Computed values

As measured, unstrained MnGeO3 (Pbca) has a volume of 12.07 Å³/atom (diffraction). ilmenite-type MnGeO3 (+2.4% biaxial strain in the (0001) plane) was studied in rigid-ion Morse (force field), where its cell volume per atom equals 10.9 A^3/atom.